First-principles data

Within HSE06, a neutral missing Ge atom in AuGeLa₂ (P4/mmm) (32-atom cell, from the pure elements) (remark: doubtful: it includes the strain energy of another functional's geometry) is found to have a formation energy of 0.96 eV.
The (110) surface of SrSiAs2 (I-42d) (10.1 Å film) was studied in PBEsol, where its γ_surf equals 0.58 J/m².
Substitutional N on the C site (next to 3 Hf and 3 W) in C₅Hf₂Nb₂W (R3m) (1 in 20) was studied in r²SCAN, where its DOS within ~0.4 eV of EF equals 0.268 states/eV per atom.
Experimentally, O4TiZn2 (cubic inverse spinel, Fd-3m) has an optical gap of 3.44 eV (direct Tauc plot, phase assigned within multiphase powder, diffuse reflectance Tauc plot). Within GW (G₀W₀@r²SCAN), O₄TiZn₂ (P4₃22) is found to have a computed widest DOS gap near the Fermi level EF of 4.630 eV and a computed occupied-unoccupied gap of 4.630 eV.
Within HSE06, the (010) surface of Ag4SiSe4 (Cm) (17.6 Å film) is found to have a computed energy gap of 0.70 eV.
Experiment gives Cd0.25Zn0.75Se (alloy, F-43m) a band gap of 2.46 eV (film, 15 K, photoluminescence). Substitutional Sb on the Zn site (site 1 of 2) in ordered Cd₀.₂₅Zn₀.₇₅Se (P4̄m2) (4.17% Sb) was studied in HSE06 (remark: doubtful), where its computed widest DOS gap near the Fermi level EF equals 1.642 eV and its net μ_spin per cell equals 1 μ_B.
Substitutional Ge on the Sn site in Sc₅Sn₃ (P6₃/mcm) (1 in 12) was studied in r²SCAN, where its lattice parameter a equals 8.385 angstrom, its c-axis length equals 6.081 angstrom, its average bond length at the dopant site (11 nearest neighbors) equals 3.085 angstrom and its change in average atomic volume equals -1.150 %.
Substitutional La on the Ba site in Ba₂O₆RuTi (Cmmm) (1 in 6) was studied in HSE06 (remark: doubtful: it includes the strain energy of another functional's geometry), where its substitutional energy equals -2.60 eV.
V substituting for Ta in Ta2MoMn (P4/mmm) (1 in 16) was studied in N12, where its DOS within ~0.4 eV of EF equals 0.664 states/eV per atom.
The (010) face of BNi₂ (Pnma) (9.6 Å film) was studied in r²SCAN, where its DOS within ~0.2 eV of EF equals 0.523 states/eV per atom.
A neutral missing Zr atom in InLiNiZr (F4̄3m) (32-atom cell) was studied in r²SCAN+rVV10, where its computed widest DOS gap near the Fermi level EF equals 0.364 eV and its computed occupied-unoccupied gap equals 0.000 eV.
Within r²SCAN+SOC, AgHfNb (P4/nmm) (remark: doubtful: it includes the strain energy of another functional's geometry) is found to have a ΔEf of -0.08 eV atom⁻¹.